According to GGA-PBE, GeHfSiTi (Pmm2) has a volume of 17.0 Å³ per atom.

According to GGA-PBEsol, Nb₂PdSi₄Ti (Pm) has an energy of formation of -0.54 eV per atom.

According to PET-MAD-S 1.6 (machine-learned potential), Al₃C₃Lu (P6₃/mmc) (on the lattice of ScAl3C3) has a bulk modulus of 177 GPa.

At the GGA-PBEsol level, CrHf₂N₆Ti₃ (P6̄) shows a density of states within about 0.4 eV of the Fermi level of 0.515 states/eV per atom.

At the GGA-PBEsol level, Al₆CoNiRu₄ (Cmmm) (+2% biaxial strain in the (001) plane) shows an energy relative to the unstrained cell of 10.33 meV/atom and a mean in-plane stress, positive in tension of 6.293 GPa.

At the rigid-ion Morse (force field) level, O₆Si₂Ti (C222) (+1.2% biaxial strain in the (100) plane) shows an energy relative to the unstrained cell of 2.431 meV/atom and a mean in-plane stress, positive in tension of 2.100 GPa.

At the r²SCAN level, MgSnSiO5 (Amm2) (+2.4% uniaxial strain along [001]) (remark: doubtful) shows a hole mass (harmonic mean over directions) of 2.840 m_e.

According to r²SCAN, PbTi2ZrS6 (P4/mmm) (remark: doubtful) has a density of states within about 0.2 eV of the Fermi level of 0.512 states/eV per atom.

According to MACE-MPA-0 (machine-learned potential), wurtzite OZn has a lowest optical phonon at the zone centre (negative if imaginary) of 92.89 cm⁻¹.

According to AM05, Al₅GaN₆ (P3m1) (remark: doubtful: it includes the strain energy of another functional's geometry) has an energy of formation of -1.34 eV per atom.

According to SevenNet-0 (machine-learned potential), C₂HfSi (P6₃mc) (+1.6% biaxial strain in the (0001) plane) has an energy relative to the unstrained cell of 5.457 meV/atom and a mean in-plane stress, positive in tension of 4.150 GPa.

According to GGA-PBE, GeO₈TiZr₂ (P4̄m2) has a volume of 11.0 Å³ per atom.

According to r²SCAN, MgCu2-type Ni₂Sc has a volume of 13.4 Å³ per atom. In experiments on it, the volume is 13.72 Å³/atom (diffraction).

According to GGA-PBEsol, Mg₄O₈SnZr (P2/m) (+3% biaxial strain in the (001) plane) (remark: doubtful) has a hole mass (harmonic mean over directions) of 1.244 m_e.

According to GGA-PBEsol, Ag₅Ba₂LaS₆ (C2/m) has a mean electron mass of 0.54 electron masses.

At the DFT-LDA level, AlIn₃O₆ (R3) (+2% biaxial strain in the (10-10) plane, other dimensions held) shows a mean electron mass of 0.20 electron masses.

At the GGA-PBE level, CsBiF6 (R-3) (+1% biaxial strain in the (0001) plane) shows a theoretical smallest direct gap of 2.912 eV.

At the GW (G₀W₀@PBE) level, Be₂MgN₂ (P3̄m1) shows a theoretical smallest direct gap of 6.834 eV.

According to r²SCAN, C₆GeSi₇ (Cm) (at 8 GPa) has a lattice constant a of 10.91 Å, a lattice constant b of 3.036 Å, a lattice constant c of 9.722 Å, a density of 3.546 g/cm³, a mean distance to the nearest neighbour of 1.821 Å and a shortest distance from Si to its first shell of neighbours of 1.819 Å.

According to GGA-PBEsol, CuO₃Sr₂ (Immm) has a volume of 14.2 Å³ per atom. When it is measured, the volume is 14.54 Å³/atom (diffraction).

According to r²SCAN, Co₆HfSi₆Zr₂ (C2/m) has a density of states within about 0.4 eV of the Fermi level of 0.491 states/eV per atom.

According to PET-MAD-S 1.6 (machine-learned potential), RhSn (P213) (+0.5% uniaxial strain along [110]) has a volume of 17.1 Å³ per atom. Experimentally, unstrained RhSn (P213) has a volume of 16.90 Å³/atom (diffraction).

According to DFT-LDA, Ni2AsCl (P4mm) (on the lattice of Cu2AsCl) has a density of states within about 0.2 eV of the Fermi level of 0.924 states/eV per atom and a mean Fermi velocity of 2.103 10⁵ m/s.

At the GGA-PBEsol level, Mg₄Pb₄S₇Se (Cm) (+0.5% biaxial strain in the (100) plane) shows a hole mass (harmonic mean over directions) of 0.385 m_e, an energy relative to the unstrained cell of 0.152 meV/atom and a mean in-plane stress, positive in tension of 0.210 GPa.